Computed values

| formula | symmetry | system | measured | method | remark | result |
|---|---|---|---|---|---|---|
| B2 ScAg | Pm3̄m, cubic | - | - | GGA-PBE | - | density of states within about 0.2 eV of the Fermi energy 0.845 states/eV per atom; Fermi velocity averaged over the Fermi surface 4.381 10⁵ m/s |
| TiNbC₂ | P4/mmm, tetragonal | - | - | revTPSS | - | density of states within about 0.2 eV of the Fermi energy 0.316 states/eV per atom; Fermi velocity averaged over the Fermi surface 6.491 10⁵ m/s |
| MoTi₂N₃ | I4/mmm, tetragonal | at the lattice parameters of ZrTi₂N₃ | - | r²SCAN | - | density of states within about 0.2 eV of the Fermi energy 0.551 states/eV per atom; polarization-averaged intraband plasma energy 6.243 eV; bare c-axis plasma frequency ωp,c 4.037 eV; mean ρ0 × λ over crystal directions 6.974 10⁻¹⁶ Ω m²; basal-plane ρλ 5.544 10⁻¹⁶ Ω m²; ρλ along the c-axis 14.41 10⁻¹⁶ Ω m² |
| fcc copper | - | - | plasma energy 8.8 eV (by fitting optical data) | LDA | - | density of states within about 0.2 eV of the Fermi energy 0.286 states/eV per atom; Fermi velocity averaged over the Fermi surface 11.21 10⁵ m/s; polarization-averaged intraband plasma energy 9.319 eV; mean ρ0 × λ over crystal directions 6.384 10⁻¹⁶ Ω m² |
| Nb₃Sb | Pm3̄n, cubic | - | - | LDA | doubtful | density of states within about 0.2 eV of the Fermi energy 0.470 states/eV per atom |
| MoCoAgCu | I4̄m2, tetragonal | at the lattice parameters of MoCoNiCu | - | GGA-PBEsol | - | density of states within about 0.2 eV of the Fermi energy 0.825 states/eV per atom; Fermi velocity averaged over the Fermi surface 2.445 10⁵ m/s; maximum local spin moment 0.000 Bohr magnetons; polarization-averaged intraband plasma energy 3.676 eV; in-plane Drude plasma frequency 4.233 eV; bare c-axis plasma frequency ωp,c 2.172 eV |
| LaAl₂Sb₂ | P3̄m1, trigonal | - | - | GGA-PBE | - | density of states within about 0.2 eV of the Fermi energy 0.638 states/eV per atom |
| L12 AgPt₃ | Pm3̄m, cubic | - | - | LDA | - | density of states within about 0.2 eV of the Fermi energy 0.850 states/eV per atom; Fermi velocity averaged over the Fermi surface 4.161 10⁵ m/s |
| IrO2 | P42/mnm | +0.8% biaxial strain in the (001) plane | - | LDA | - | density of states within about 0.2 eV of the Fermi energy 0.479 states/eV per atom; elastic strain energy 2.161 meV/atom; average of the two in-plane principal stresses (tension taken as positive) 4.069 GPa |
| ε-HfH2 | I4/mmm | +1.6% biaxial strain in the (001) plane | - | LDA | - | density of states within about 0.2 eV of the Fermi energy 0.144 states/eV per atom; polarization-averaged intraband plasma energy 4.129 eV; in-plane Drude plasma frequency 4.077 eV; bare c-axis plasma frequency ωp,c 4.229 eV; mean ρ0 × λ over crystal directions 19.28 10⁻¹⁶ Ω m²; basal-plane ρλ 19.88 10⁻¹⁶ Ω m² |
| A15 V₃Au | - | - | - | GGA-PBEsol | - | density of states within about 0.2 eV of the Fermi energy 1.753 states/eV per atom |
| WMo2 | I4/mmm | - | - | r²SCAN | - | density of states within about 0.2 eV of the Fermi energy 0.514 states/eV per atom; Fermi velocity averaged over the Fermi surface 7.518 10⁵ m/s; polarization-averaged intraband plasma energy 7.987 eV; in-plane Drude plasma frequency 7.948 eV; bare c-axis plasma frequency ωp,c 8.065 eV; mean ρ0 × λ over crystal directions 7.117 10⁻¹⁶ Ω m² |
| RuCu₂Al | P3̄m1, trigonal | - | - | WC | - | density of states within about 0.2 eV of the Fermi energy 0.806 states/eV per atom |
| CsCl-type YZn | - | - | C11 99.7 GPa (single crystal, single-crystal measurement), C12 46.5 GPa (single crystal, single-crystal measurement) | GGA-PBEsol | - | density of states within about 0.2 eV of the Fermi energy 1.161 states/eV per atom; Fermi velocity averaged over the Fermi surface 2.862 10⁵ m/s; shear modulus (VRH average) 34.41 GPa; Hill-averaged Young's modulus 87.91 GPa; elastic stiffness coefficient c11 94.87 GPa; elastic stiffness coefficient c12 51.28 GPa |
| ZrIn | P4/nmm, tetragonal | at the lattice parameters of ZrAg | - | r²SCAN | - | density of states within about 0.2 eV of the Fermi energy 1.221 states/eV per atom; Fermi velocity averaged over the Fermi surface 2.974 10⁵ m/s |
| ZrMoN2 | P-6m2 | - | - | GGA-PBEsol | - | density of states within about 0.2 eV of the Fermi energy 0.527 states/eV per atom; Fermi velocity averaged over the Fermi surface 2.646 10⁵ m/s; shear modulus (VRH average) 137.3 GPa; Hill-averaged Young's modulus 358.0 GPa; elastic stiffness coefficient c11 488.6 GPa; elastic stiffness coefficient c12 199.9 GPa |
| Li3Al2 | R-3m | on the lattice of Li3In2 | - | r²SCAN | - | density of states within about 0.2 eV of the Fermi energy 0.204 states/eV per atom |
| TiTa₂NbGe₄ | I4̄m2, tetragonal | - | - | r²SCAN | - | density of states within about 0.2 eV of the Fermi energy 0.604 states/eV per atom |
| NaPb | P4/mmm, tetragonal | - | - | GGA-PBEsol | - | density of states within about 0.2 eV of the Fermi energy 0.442 states/eV per atom; Fermi velocity averaged over the Fermi surface 10.66 10⁵ m/s; shear modulus (VRH average) 15.06 GPa; Hill-averaged Young's modulus 38.17 GPa; elastic stiffness coefficient c11 57.40 GPa; elastic stiffness coefficient c12 8.24 GPa |
| TaRuNiAl | P4mm, tetragonal | - | - | AM05 | - | density of states within about 0.2 eV of the Fermi energy 0.840 states/eV per atom; Fermi velocity averaged over the Fermi surface 3.400 10⁵ m/s |
| indium (In) | I4/mmm, tetragonal | under 1.5 GPa | In (I4/mmm) at ambient pressure: plasma energy 10.9 eV (unrestricted Drude plus two-Lorentz fit) | AM05 | - | density of states within about 0.2 eV of the Fermi energy 0.432 states/eV per atom; Fermi velocity averaged over the Fermi surface 15.50 10⁵ m/s; polarization-averaged intraband plasma energy 11.07 eV; in-plane Drude plasma frequency 11.29 eV; bare c-axis plasma frequency ωp,c 10.62 eV; mean ρ0 × λ over crystal directions 6.707 10⁻¹⁶ Ω m² |
| AuCu3-type LaPd₃ | - | - | - | GGA-PBEsol | - | density of states within about 0.2 eV of the Fermi energy 0.249 states/eV per atom; Fermi velocity averaged over the Fermi surface 7.189 10⁵ m/s; shear modulus (VRH average) 52.39 GPa; Hill-averaged Young's modulus 138.7 GPa; elastic stiffness coefficient c11 190.3 GPa; elastic stiffness coefficient c12 101.7 GPa |
| bcc sodium | - | +6.75% [110]/[001] shear strain | unstrained Na (Im-3m): plasma energy 5.91 eV (from optical plasma edge, core polarisation neglected) | RPBE | - | density of states within about 0.2 eV of the Fermi energy 0.449 states/eV per atom; Fermi velocity averaged over the Fermi surface 11.17 10⁵ m/s; polarization-averaged intraband plasma energy 6.049 eV; mean ρ0 × λ over crystal directions 14.47 10⁻¹⁶ Ω m²; elastic strain energy 2.964 meV/atom; shearing stress 0.395 GPa |
| tungsten phosphide (WP) | P6̄m2, hexagonal | - | - | r²SCAN | - | density of states within about 0.2 eV of the Fermi energy 0.363 states/eV per atom; Fermi velocity averaged over the Fermi surface 7.036 10⁵ m/s; polarization-averaged intraband plasma energy 6.007 eV; in-plane Drude plasma frequency 5.600 eV; bare c-axis plasma frequency ωp,c 6.749 eV; mean ρ0 × λ over crystal directions 10.55 10⁻¹⁶ Ω m² |
| TiTaAl2 | I4/mmm | - | - | TPSS | - | density of states within about 0.2 eV of the Fermi energy 0.612 states/eV per atom; Fermi velocity averaged over the Fermi surface 4.355 10⁵ m/s; polarization-averaged intraband plasma energy 4.997 eV; in-plane Drude plasma frequency 4.911 eV; bare c-axis plasma frequency ωp,c 5.166 eV; mean ρ0 × λ over crystal directions 10.36 10⁻¹⁶ Ω m² |
| hexagonal magnesium diboride | - | (112̄0) in-plane biaxial strain of -0.8% | MgB2 (P6/mmm): plasma energy 6.3 eV (roughly, along c, from the spectral weight below 1.7 eV, at room temperature, by ellipsometry and reflectivity, on a single crystal) | GGA-PBE | - | density of states within about 0.2 eV of the Fermi energy 0.234 states/eV per atom; Fermi velocity averaged over the Fermi surface 8.371 10⁵ m/s; polarization-averaged intraband plasma energy 7.108 eV; mean ρ0 × λ over crystal directions 8.951 10⁻¹⁶ Ω m²; elastic strain energy 1.467 meV/atom; average of the two in-plane principal stresses (tension taken as positive) -3.085 GPa |
| hexagonal close-packed magnesium | - | - | - | r²SCAN | - | density of states within about 0.2 eV of the Fermi energy 0.335 states/eV per atom |
| alpha-tin | - | (001) in-plane biaxial strain of +1.5% | - | PBE+SOC | - | density of states within about 0.2 eV of the Fermi energy 0.077 states/eV per atom |
| cubic lanthanum dihydride | - | - | LaH2 (Fm-3m): plasma energy 3.88 eV (film, ellipsometry) | GGA-PBEsol | - | density of states within about 0.2 eV of the Fermi energy 0.319 states/eV per atom; Fermi velocity averaged over the Fermi surface 5.061 10⁵ m/s; polarization-averaged intraband plasma energy 3.939 eV; mean ρ0 × λ over crystal directions 16.77 10⁻¹⁶ Ω m² |
| face-centered cubic rhodium | - | under 5 GPa | - | LDA | - | density of states within about 0.2 eV of the Fermi energy 1.239 states/eV per atom; Fermi velocity averaged over the Fermi surface 6.331 10⁵ m/s |
| LiTiTe2 | P-3m1 | - | - | GGA-PBEsol | - | density of states within about 0.2 eV of the Fermi energy 0.573 states/eV per atom; Fermi velocity averaged over the Fermi surface 3.101 10⁵ m/s; spin polarization ratio near the Fermi energy 15.88 %; maximum local spin moment 0.413 Bohr magnetons; polarization-averaged intraband plasma energy 2.778 eV; in-plane Drude plasma frequency 3.213 eV |
| delta-TiCu | P4/mmm, tetragonal | - | - | PW91 | - | density of states within about 0.2 eV of the Fermi energy 1.296 states/eV per atom; Fermi velocity averaged over the Fermi surface 3.697 10⁵ m/s |